First-principles data

HSE06@PBE run on Ga3AlS6 in R3 finished: calculated smallest direct gap = 2.249 eV
mBJ run on SnGe2SeTe2 in Imm2, #44 finished: calculated smallest direct gap = 0.229 eV
DFT-PBE run on fcc nickel finished: mean atomic volume = 11.0 Å³ per atom; vs expt.: volume = 10.94 Å³/atom (diffraction)
MACE-MPA-0 (machine-learned potential) run on Ti2HgCd in Fm-3m finished: mean atomic volume = 19.0 Å³ per atom
DFT-PBE run on ordered W0.5Mo0.5S2, atomically thin sheet, +4% biaxial strain in its plane finished: ΔE vs. the undeformed cell = 45.02 meV/atom, mean normal membrane stress (tension positive) = 5.810 N/m
DFT (r2SCAN) run on B3 beryllium monosulfide, -3% uniaxial strain along [001] finished: mean atomic volume = 14.2 Å³ per atom
DFT-PBE run on Lu5Fe19C6 in P6/mmm, #191 finished: mean atomic volume = 11.8 Å³ per atom
DFT-PBEsol run on TiGeSi2O8 in Immm finished: E_f = -2.57 eV/atom
DFT-PBE run on rorisite (CaFCl), at 5 GPa finished: calculated smallest direct gap = 5.527 eV
r2SCAN+D3(BJ) run on PbCuTe2 in P4/mmm finished: density of states within about 0.2 eV of the Fermi energy = 0.630 states/eV per atom
optB88-vdW run on Hf5C2N3 in R-3m, #166, -2.4% biaxial strain in the (0001) plane finished: density of states within about 0.2 eV of the Fermi energy = 0.235 states/eV per atom
rev-vdW-DF2 run on ordered CuGeSe1.5Te0.5 in Pm, #6 finished: average first-shell bond length around the Cu site = 2.868 Å
DFT-PBE run on Ga3PSb2 in Imm2, #44 finished: mean atomic volume = 26.6 Å³ per atom
WC run on NiAgCu2 in P-3m1 finished: E_f = 0.14 eV/atom
DFT-PBE run on Sn2GeSi in Pm, +2.4% shear strain between [010] and [100] finished: density of states within about 0.4 eV of the Fermi energy = 0.096 states/eV per atom, ΔE vs. the undeformed cell = 1.628 meV/atom, shear stress component = 0.762 GPa
DFT-PBE run on wurtzite aluminium antimonide in P63mc, #186, +4.5% shear strain between [11-20] and [0001] finished: ΔE vs. the undeformed cell = 4.363 meV/atom, shear stress component = 1.025 GPa